Calculated properties

Formula	Space group	System	Functional	Remark	Calculated band gap [eV]	observed
Al3As2Sb	P3m1	+0.5% biaxial strain in the (10-10) plane	HSE06 hybrid DFT	-	1.4	-
W4S3Se4Te	Cm	+0.8% [010] uniaxial strain	DFT-LDA	-	0.8	-
MoW3Se8	P-6m2	biaxial ε_∥ = +0.5%, (0001) plane	HSE06@PBE	-	1.2	-
WSSe	P-3m1	+2.4% [1-100] uniaxial strain	GW (G₀W₀@PBE)	-	1.1	WSSe (P3m1): optical gap = 1.89 eV (film, 1 layer, 4 K, reflectance contrast and photoluminescence)
WMoO6	Pmm2	at 20 GPa	DFT (PBEsol)	-	0.2	-
MgTiO3	P4mm	at 5 GPa	GW (G₀W₀@PBE)	-	4.1	MgTiO3 (geikielite, R-3) at ambient pressure: band gap = 3.7 eV
SnZnTi2	Pmmm	at a pressure of 6 GPa	r²SCAN+rVV10	-	0.0	-
NbTaO5	C2/m	-2.4% [010] uniaxial strain	AM05	-	2.0	-
Ti5S7Se3	P3m1	at the lattice parameters of Hf5S7Se3	r²SCAN+D3(BJ)	doubtful: so small a gap may close between the k-points	0.0	-
cubic AlLaO3	Pm-3m	+1% [110] uniaxial strain	HSE06@PBE	-	5.0	unstrained AlLaO3 (amorphous): band gap = 5.6 eV
K2SnBr6	P21/c	-0.5% biaxial strain in the (001) plane	r2SCAN meta-GGA	-	2.2	-
AlBNP	P-6m2	-	optB88-vdW	-	0.9	-
GaIn2PAs2	P3m1	+3% [0001] uniaxial strain	WC	-	0.0	-
AlScN2	P3m1	-	DFT-LDA	-	3.2	-
AgAl3	Pm-3m	at the lattice parameters of Pt3Ag	SCAN	-	0.0	-
CuSbCl4	P2/m	on the lattice of CuSbBr4	HSE06 hybrid DFT	-	1.2	-